DFT results

| Formula | Space group | Case | Method | Remark | Result | lab value |
|---|---|---|---|---|---|---|
| Be1 Te3 Zn2 | #36 | - | HSE06 | - | V/N 26.6 A^3/atom | - |
| CH2 | #62 | - | HSE06+D3 | - | theoretical band gap 7.88 eV | - |
| Ca1 Pr3 Zn2 | #123 | - | r2SCAN | - | formation enthalpy -0.21 eV atom⁻¹ | - |
| LaGeAsO6 | P312 | - | HSE06 | - | V/N 12.2 A^3/atom | - |
| Cu2 S1 Se1 | #160 | - | r2SCAN+rVV10 | - | a-axis plasma energy ħω_p 4.32 eV; plasma energy along the b direction 4.32 eV; c-axis plasma frequency 1.89 eV; highest Drude plasma frequency along any direction 4.32 eV | - |
| Br9 Mg1 Rb3 Ti1 | #182 | - | r2SCAN | - | V/N 32.5 A^3/atom | - |
| 3R-CuRhO2 | - | - | HSE06 | - | theoretical smallest valence-to-conduction band separation at the same k-point 3.01 eV; theoretical band gap in the presence of spin-orbit coupling 2.28 eV | band gap 1.9 eV (3-layer polytype, powder, absorption edge in diffuse reflectance) |
| Bi1 Pt1 Se1 | #198 | - | r2SCAN+rVV10 | - | mass per unit volume 11.83 g/cm³; E_hull (compound itself excluded from the hull) -32 meV per atom; cohesive energy per atom 4.18 eV atom⁻¹; Fermi-level density of states 0.46 per eV per atom | - |
| zinc-blende ZnTe | - | - | Meep, on r2SCAN with the gap of HSE06 | - | polarization extinction ratio (PER) of the wire grid at 248 nm 44.9 dB; wire-grid polarizer transmittance at 248 nm 28 % | - |
| pyrite-type CdSe2 | - | - | phonons at Γ and the response to a field (r2SCAN+rVV10) | - | AMSET input static dielectric constant ε_0 15.5; effective phonon energy for polar optical scattering 18 meV | - |
| Re1 Si12 Ti3 W2 | #3 | - | r2SCAN | - | net magnetization 0.00 μ_B/atom | - |
| La1 N4 Na1 Zr2 | #166 | temperature: 300, bands: hse06, carriers: electrons, doping: 19 | AMSET without the carriers' screening of phonons (r2SCAN's bands fitted to HSE06's, with spin-orbit coupling) | - | thermoelectric power from AMSET for 10¹⁹ electrons/cm³ at room temperature -339 μV K⁻¹; maximum n-type power factor at room temperature (AMSET) 10.3 μW/(cm K²); (S²σ)_max along the best-performing axis (n-type, T = 300 K, AMSET) 12.2 μW/(cm K²); ratio of the maximum n-type power factor along the best axis to the worst-axis power factor at the same carrier concentration (AMSET, 300 K) 1.9; peak n-type ZT at room temperature with an assumed lattice thermal conductivity 0.29 | - |
| HfRuP | P-62m | - | PBEsol | - | mass per unit volume 11.74 g/cm³; E_hull (compound itself excluded from the hull) 15 meV per atom; Fermi-level density of states 0.70 per eV per atom | - |
| Cd1 Hg1 K2 Mg1 Te4 | #23 | - | r2SCAN+rVV10 | - | theoretical band gap 1.75 eV | - |
| Al2 Be1 C2 | #122 | carriers: electrons | a thermal average over PBEsol's bands (fitted to HSE06's) | - | electron conductivity effective mass (HSE06) 0.282 m_e | - |
| MnFe6Co2 | C2/m | (13-2) surface | r2SCAN | - | γ_surf 2.58 J/m^2 | - |
| Ba1 K3 Na1 O12 W3 | #206 | - | r2SCAN | - | V/N 17.9 A^3/atom | - |
| Cs1 In1 Sb4 | #62 | temperature: 300, bands: hse06, carriers: electrons, doping: 19 | perturbation theory (r2SCAN) | - | ε_inf specified in the AMSET settings 10.0 | - |
| Os1 Re14 Ru1 | #38 | - | r2SCAN | - | mass per unit volume 20.64 g/cm³; E_hull (compound itself excluded from the hull) -4 meV per atom; cohesive energy per atom 7.54 eV atom⁻¹; Fermi-level density of states 0.72 per eV per atom | - |
| F4 Lu1 Na1 | #125 | - | r2SCAN | - | rigidity modulus 31 GPa; E-modulus 81 GPa | - |
| Ni2In-type CaF2 | - | - | r2SCAN | - | V/N 12.0 A^3/atom | CaF2 (Fm-3m): volume 13.59 Å³/atom (298 K, diffraction) |
| LuBeScHfO6 | P21 | - | r2SCAN with the gap of HSE06, with independent particles | - | max. principal optical refractive index extrapolated to zero photon energy 1.98; WDD single-effective-oscillator energy E_o 10.5 eV | - |
| As1 Ge1 In1 Si1 | #31 | - | r2SCAN+rVV10 | - | bulk modulus 69 GPa | - |
| Ga12 P6 Rb4 Sb4 Zn1 | #217 | (211) surface | r2SCAN | may be polar | γ_surf 0.68 J/m^2 | - |
| C3 Eu1 N6 Na4 | #229 | - | PBEsol+U | without LO-TO splitting | highest phonon wavenumber at q = 0 (without LO–TO splitting) 2017 cm⁻¹ | - |
| Li2 O3 Ta1 | #71 | - | r2SCAN+rVV10 | - | lowest of the three principal plasma energies 0.89 eV; second-highest principal plasma energy divided by the highest 0.60; solar absorption efficiency of a flat surface 54 %; luminous transmittance in daylight (10 nm film) 98 %; plasmonic FOM (−Re ε/Im ε) at 633 nm 0.17; optical reflectance for 633 nm light 35 % | - |
| Bi2 Te1 | #164 | - | r2SCAN+D4 | - | formation enthalpy -0.15 eV atom⁻¹ | - |
| LiGa3N3H | P3m1 | temperature: 300 | Boltzmann equation in r2SCAN | - | direction-averaged lattice contribution to the thermal conductivity at room temperature from Boltzmann transport theory at the r2SCAN level 19.68 W m⁻¹ K⁻¹; lowest directional κ_L at room temperature (r2SCAN) 4.29 W m⁻¹ K⁻¹; r2SCAN anisotropy ratio (max/min) of the lattice thermal conductivity κ_L at room temperature 6.4; mean fractional phonon linewidth ⟨Γ/ω⟩ at room temperature from r²SCAN 1.3 %; coherence fraction κ_C/(κ_P + κ_C) at room temperature from r2SCAN BTE calculations 0.74 % | - |
| B21 N5 O24 | #5 | - | r2SCAN, quasi-harmonic to first order | relaxed again to a c axis 7% shorter than its try's | mean linear thermal expansion coefficient at room temperature from r2SCAN -1.8 ppm/K; average linear thermal expansion coefficient from 300 to 1000 K calculated with r2SCAN 0.6 ppm/K; average Grüneisen parameter at room temperature (r2SCAN) -0.01; thermal pressure coefficient αK_T at room temperature calculated with r²SCAN -0.01 MPa/K | - |
| beta-V2O5 | #11 | - | a thermal average over PBEsol's bands (fitted to HSE06's) | - | valence-band conductivity effective mass based on HSE06 bands 3.765 m_e | - |
| 1T-SiTe2 | P-3m1 | wavelength: 1240, thickness: 10 | r2SCAN, for the best-conducting or the mean polarisation | above a zero of ε1 at 1.17 eV that is too damped to count | energy of the first plasmon for the polarisation of highest conductivity or averaged over polarisations 17.66 eV | - |
| zinc-blende GaAs | F-43m | - | HSE06 | - | theoretical band gap 1.28 eV | band gap 1.43 eV (bulk) |